Computed values

Within Stillinger-Weber (force field), Cd5S3Se2 (space group I-4m2) (+2% uniaxial strain along [001], other dimensions held) is found to have a lowest q = 0 optical phonon frequency ν_opt (minus sign if imaginary) of 61.10 cm⁻¹.
Within r2SCAN meta-GGA, NbNi2 (space group Cmcm) (+0.8% biaxial strain in the (001) plane) is found to have an atomic volume of 13.1 Å3/atom.
triclinic AlGaGe2Nb5Ta3 (space group P1) was studied in AM05, where its E_f equals -0.34 eV atom⁻¹.
Within DFT (PBEsol), hexagonal CdCsP (space group P6_3/mmc) is found to have a Θ_D (elastic) of 211.9 K.
orthorhombic aluminum antimonate (AlSbO4) (space group Cmcm) was studied in PBEsol+D3(BJ), where its calculated band gap E_g equals 1.46 eV.
monoclinic zirconia (ZrO2) (space group C2/m) (same cell size and shape as TiO2) was studied in DFT (PBEsol) (remark: without LO-TO splitting), where its highest phonon wavenumber at q = 0 (without LO–TO splitting) equals 998 cm⁻¹. When unstrained ZrO2 (monoclinic, P21/c) is measured, the highest zone-centre phonon is 757 cm⁻¹ (highest Raman-active mode, Raman spectroscopy).
Within DFT (PBEsol), monoclinic Al3GaP2Sb2 (space group Pm) is found to have an E_f of -0.28 eV atom⁻¹.
Within r2SCAN meta-GGA, orthorhombic ordered CdSe0.6Te0.4 (space group Imm2) (biaxial ε_∥ = -0.8%, (010) plane) is found to have a calculated minimum vertical band gap of 0.903 eV. In experiments on CdSe0.6Te0.4 (hexagonal, P63mc), the band gap is 1.55 eV (film, optical absorption).
MgZn2Se3 (space group P3m1) was studied in DFT (PBEsol), where its atomic volume equals 23.5 Å3/atom.
orthorhombic Pd5Zr (space group Cmmm) was studied in EAM (force field), where its lowest q = 0 optical phonon frequency ν_opt (minus sign if imaginary) equals 100.2 cm⁻¹.
WMoO4 (space group R3m) was studied in rVV10, where its atomic volume equals 11.6 Å3/atom.
tetragonal K2SnSrTe4 (space group I-42m) (-1.5% uniaxial strain parallel to [100]) was studied in SevenNet-0+D3(BJ) (machine-learned potential), where its strain energy equals 0.629 meV atom⁻¹ and its uniaxial stress (tension positive) equals -0.396 GPa.
rhombohedral ordered In0.4Al0.6P (space group R3m) was studied in r2SCAN meta-GGA (remark: doubtful), where its average lattice thermal conductivity at 300 K equals 33.87 W/(m K), its κ_ph ∥ c at 300 K equals 17.56 W/(m K) and its isotopically pure lattice thermal conductivity κ_pure at 300 K, averaged over x, y and z equals 33.97 W/(m K).
trigonal Mo4Nb3Ti2 (space group P-3m1) was studied in DFT (PBEsol), where its room-temperature resistivity equals 26.3 μΩ cm.
K4HCl2Br (space group P2/m) was studied in r2SCAN meta-GGA, where its calculated band gap E_g equals 4.26 eV.
tetragonal lanthanum vanadate (space group I4_1/amd) was studied in r2SCAN meta-GGA, where its volumetric mass density equals 4.621 g cm⁻³, its average nearest-neighbor distance equals 1.838 Å, its lattice parameter along the a axis equals 7.467 Å, its c equals 6.543 Å and its average La-site bond length (8 nearest neighbors) equals 2.513 Å. In experiments on it, a = 7.457, c = 6.548 Å (powder).